According to LDA, Ga4P3 (space group #166) (remark: doubtful) has a density of states N(E) averaged over approximately EF ± 0.2 eV of 0.325 states/eV per atom.
At the PET-OMat-S (machine-learned potential) level, Ge2STe (space group #6) (+0.8% biaxial strain parallel to (001)) shows a mean atomic volume of 27.2 Å^3/atom.
At the PBEsol level, Co4Nb2TaTi (space group #38) shows a mass per unit volume of 10.11 g/cc, an average distance from each atom to its closest neighbor of 2.522 Å, a lattice parameter along the a axis of 4.145 Å, a lattice parameter b of 6.536 Å, a lattice constant c of 7.888 Å and a d_avg (Co site to first-shell neighbours) of 2.749 Å.
According to vdW-DF-C09, 1T-niobium ditelluride (space group #164) has a mean atomic volume of 26.3 Å^3/atom. Experiment gives NbTe2 (C2/m) a volume of 26.20 Å³/atom (diffraction).
At the MACE-MPA-0+D3(BJ) (machine-learned potential) level, TiAlPbLaO6 (space group #216) (uniaxially strained by +1% along [001]) shows an E_strained − E_unstrained of 0.813 meV/atom and a uniaxial stress (tension positive) of 2.225 GPa.
At the PBEsol level, Ti5CN4 (space group #12) (-3% biaxial strain parallel to (001)) shows a longest Ti–X distance (X = first-shell neighbor) of 2.148 Å and a relative change in the (001) interplanar spacing of 1.653 %.
According to PET-OMat-S+D3(BJ) (machine-learned potential), WS2 (tungsten disulphide) (space group #194) (uniaxially strained by -0.75% along [1-100]) has an E_strained − E_unstrained of 0.709 meV/atom and a uniaxial stress (tension positive) of -1.705 GPa.
At the PET-OMAD-S (machine-learned potential) level, NaInO (space group #123) (+2.4% biaxial strain parallel to (001)) shows a mean atomic volume of 17.4 Å^3/atom.
According to PET-MAD-S 1.6 (machine-learned potential), CuInAsCl (space group I212121) (+1.2% biaxial strain in the (001) plane) has an E_strained − E_unstrained of 1.049 meV/atom and a mean biaxial stress (tension positive) of 0.576 GPa.
At the PBE level, La2Ni2Ga3Al (space group Amm2) (+1.5% biaxial strain in the (010) plane) shows a density of states N(E) averaged over approximately EF ± 0.2 eV of 0.725 states/eV per atom, an E_strained − E_unstrained of 4.894 meV/atom and a mean biaxial stress (tension positive) of 2.489 GPa.
According to PBEsol, LaSc2S4Br (space group P4/mmm) (+3% shear strain between [001] and [100]) has an average distance from each atom to its closest neighbor of 2.553 Å, a minimum distance from Br to its nearest neighbors of 2.582 Å and a longest Br–X distance (X = first-shell neighbor) of 2.582 Å.
At the PET-MAD-S 1.6 (machine-learned potential) level, Cd3AsSb (space group #67) shows a bulk elastic modulus of 45 GPa.
According to PBEsol, In2GaAlSbAs3 (space group Cm) (-3% uniaxial strain along [100]) has a mean atomic volume of 26.5 Å^3/atom.
At the PBEsol level, HfAl2BaO6 (space group #123) (under an applied pressure of 20 GPa) shows a relative change in volume ΔV/V0 of -7.918 %.
At the PBE+D3(BJ) level, Bi2Se3 (space group Pnma) (-0.8% biaxial strain in the (010) plane) shows an E_strained − E_unstrained of 0.711 meV/atom and a mean biaxial stress (tension positive) of -0.516 GPa.
At the HSE06@PBE level, LiNaB2Br8 (space group #38) shows a computed band gap Eg of 5.80 eV.
At the LAK level, NaCl-type strontium sulphide (uniaxially strained by +3% along [001]) shows a mean atomic volume of 28.6 Å^3/atom. Experiment gives unstrained SrS (Fm-3m) a volume of 27.14 Å³/atom (diffraction).
According to r2SCAN, Ti3Ba4O10 (space group #64) (under an applied pressure of 3 GPa) has a computed band gap Eg of 2.28 eV.
According to PBE, Fe3RuPr4Si4 (space group #115) has a formation enthalpy of -0.60 eV atom⁻¹.
At the PET-OMAD-S (machine-learned potential) level, cesium hexaiodostannate double perovskite (uniaxially strained by -2% along [001]) shows a lowest optical phonon frequency at Γ (imaginary shown as negative) of 10.24 cm-1.
At the PBEsol level, ZnB2CSi (space group #31) (under an applied pressure of 1.5 GPa) shows a lattice parameter along the a axis of 2.788 Å, a lattice parameter b of 10.48 Å, a lattice constant c of 4.119 Å, a mass per unit volume of 3.506 g/cc, an average distance from each atom to its closest neighbor of 1.838 Å and a minimum distance from B to its nearest neighbors of 1.572 Å.
At the PBEsol level, InGaPSb (space group P3m1) shows a formation enthalpy of -0.04 eV atom⁻¹.
At the PET-OMat-S (machine-learned potential) level, FeMnAs (space group #129) (uniaxially strained by +3% along [110]) shows an E_strained − E_unstrained of 5.735 meV/atom and a uniaxial stress (tension positive) of 4.330 GPa.
At the PBEsol level, Ge3Si (space group #160) (-2.25% biaxial strain parallel to (0001)) shows a lattice parameter along the a axis of 3.873 Å, a lattice constant c of 19.58 Å, a mass per unit volume of 4.817 g/cc, an average distance from each atom to its closest neighbor of 2.388 Å, a minimum distance from Si to its nearest neighbors of 2.379 Å and a longest Si–X distance (X = first-shell neighbor) of 2.392 Å.
At the LDA level, SnMgS2 (space group P4mm) shows a computed band gap Eg of 0.33 eV.
At the PBEsol level, Al4As3Sb (space group #160) (under an applied pressure of 4 GPa) shows a mh* (harmonic average over directions) of 0.258 mₑ.
At the r2SCAN level, Y3Si6N11 (space group #100) (biaxially strained by +3% in the (001) plane, cell otherwise fixed) shows a conduction-band effective mass of 1.26 mₑ.
According to PBEsol, Hf3CeSi4 (space group #6) (uniaxially strained by +0.5% along [100]) has a mean atomic volume of 18.1 Å^3/atom.
At the PBE+D3(BJ) level, Bi2Sb2Se3Te3 (space group Cm) (-1.5% biaxial strain in the (001) plane) shows a lattice parameter along the a axis of 19.41 Å, a lattice parameter b of 4.135 Å, a lattice constant c of 7.367 Å, a mass per unit volume of 7.246 g/cc, an average distance from each atom to its closest neighbor of 2.911 Å and a minimum distance from Bi to its nearest neighbors of 2.911 Å.
According to PBEsol, Cr4FeCdS8 (space group #216) (remark: not the ground state) has a mean atomic volume of 17.9 Å^3/atom.
According to PBEsol, Ti2ZrBa3O9 (space group #99) (uniaxially strained by +2% along [100]) has an E_strained − E_unstrained of 3.647 meV/atom and a uniaxial stress (tension positive) of 4.552 GPa.
At the PBEsol level, PbCdAu3 (space group #156) shows a density of states N(E) averaged over approximately EF ± 0.2 eV of 0.292 states/eV per atom, an elastic stiffness c11 of 112.8 GPa, an elastic stiffness c12 of 99.26 GPa, an elastic stiffness c13 of 68.18 GPa, an elastic stiffness c33 of 119.9 GPa and an elastic stiffness c44 of 20.19 GPa.